First-principles data

rock-salt magnesium telluride, +1% biaxial strain in the (001) plane by TASK → calculated smallest direct gap 4.199 eV [measured: unstrained MgTe (F-43m): band gap 3.6 eV]
tetragonal InGa2P3 (space group I-4m2), +2.4% biaxial strain in the (001) plane by PBEsol+D3 → calculated smallest direct gap 0.985 eV
KClF2 (space group R-3m) by MS1 → calculated smallest direct gap 4.141 eV
trigonal magnesium carbonate (space group P321), +2% uniaxial strain along [0001], other dimensions held by PBEsol → calculated smallest direct gap 5.168 eV
rhombohedral MgPb3SnS5 (space group R3m), -2.4% uniaxial strain along [0001] by HSE06 → calculated smallest direct gap 0.654 eV, energy relative to the unstrained cell 2.951 meV/atom, uniaxial stress, positive in tension -1.583 GPa
alpha-silver gallate by LDA → calculated smallest direct gap 1.815 eV [measured: AgGaO2 (Pna21): band gap 2.2 eV (powder)]
monoclinic Rb2PbCd2Se4 (space group C2/m) by HISS → calculated smallest direct gap 2.728 eV
β-BaHfP2O8, +0.75% biaxial strain in the (0001) plane by HSE06 → calculated smallest direct gap 6.246 eV
triclinic Mg4Si3GeN8 (space group P1) by PBE0 → calculated smallest direct gap 6.242 eV
Na2LaTlI6 (space group R3), at 3 GPa by vdW-DF → calculated smallest direct gap 2.498 eV
rhombohedral CdHg4S2Se3 (space group R3m) by HSE06 → calculated smallest direct gap 0.200 eV
cubic lead(II) metasilicate (space group Pm-3m) by mBJ → calculated smallest direct gap 4.314 eV